First-principles data

ReSSe (space group R3m), on the lattice of WSSe by PBE+D3(BJ) -> mean NN distance 2.439 Å, mean distance between the rhenium site and the 6 closest atoms 2.473 Å
barium zirconium titanium oxide (Ba2ZrTiO6) (space group No. 123), under biaxial strain of +3% in the (001) plane, other dimensions fixed by PET-OMAD-S+D3(BJ) (machine-learned potential) -> strain energy 28.11 meV atom⁻¹, mean in-plane stress σ_∥ (positive = tensile) 10.38 GPa
α-Cr by r²SCAN -> atomic volume 11.2 Å³ per atom; vs experiment: volume 11.99 Å³/atom (diffraction)
Au2Bi intermetallic (space group No. 194), at 0.5 GPa by PBEsol -> atomic volume 21.2 Å³ per atom; vs experiment: Au2Bi (Fd-3m) at ambient pressure: volume 20.87 Å³/atom (diffraction)
tin titanium telluride (SnTiTe4) (space group No. 164), at 3 GPa by rev-vdW-DF2 -> atomic volume 27.4 Å³ per atom
tin zinc oxide (SnZnO2) (space group No. 99) by rev-vdW-DF2 -> orientationally averaged effective hole mass (harmonic average) 1.493 m_0
HfZr2SnSe8 (space group I-4) by r²SCAN -> calculated energy band gap 0.67 eV
tantalum tungsten vanadium carbide (Ta2W3VC6) (space group No. 8) by r²SCAN -> atomic volume 10.6 Å³ per atom
silver lead phosphide (Ag4PbP10) (space group No. 160) by PBEsol -> formation energy from the elements -0.04 eV atom⁻¹
tantalum molybdenum vanadium carbide (Ta2MoVC4) (space group No. 12), under biaxial strain of +2% in the (001) plane, other dimensions fixed by r²SCAN -> mean NN distance 2.178 Å, minimum distance from C to its nearest neighbors 2.162 Å, longest C–X distance (X = first-shell neighbor) 2.249 Å
Pb2SeTe (space group No. 166) by r²SCAN -> calculated energy band gap 0.78 eV; vs experiment: PbSe0.5Te0.5 (alloy, Fm-3m): band gap 0.3 eV (300 K, optical gap)
tetragonal PbTiO3 (space group P4mm), +3% biaxial strain in the (110) plane by PBEsol -> a 3.906 Å, D_calc 7.651 g cm⁻³, mean NN distance 1.998 Å, minimum distance from Pb to its nearest neighbors 2.495 Å, longest Pb–X distance (X = first-shell neighbor) 2.889 Å, perpendicular strain ε_⊥ along the (110) normal -1.480 %; vs experiment: unstrained PbTiO3 (P4mm): density 7.9 g/cm³ (single crystal); unstrained PbTiO3 (tetragonal perovskite, P4mm): a = 3.902, c = 4.156 Å (single crystal, 298 K, neutron diffraction)
cobalt iron oxide (CoFe2O4) (space group No. 227), +1% (001) biaxial strain by PBE -> density of states within about 0.4 eV of the Fermi energy 0.720 states/eV per atom, spin polarization around the Fermi energy -93.99 %, maximum atom-resolved spin moment 2.192 μB
zirconium copper silicide (ZrCuSi2) (space group No. 129), -3% (001) biaxial strain by PBEsol -> atomic volume 14.7 Å³ per atom
cesium scandium fluoride (CsScF4) (space group No. 119), with the lattice vectors of CsGaF4 by PBEsol -> bulk modulus 24 GPa
SnSi5C6 (space group No. 156), +2.25% (0001) biaxial strain by GFN1-xTB (tight binding) -> orientationally averaged effective hole mass (harmonic average) 1.829 m_0, strain energy 17.23 meV atom⁻¹, mean in-plane stress σ_∥ (positive = tensile) 10.19 GPa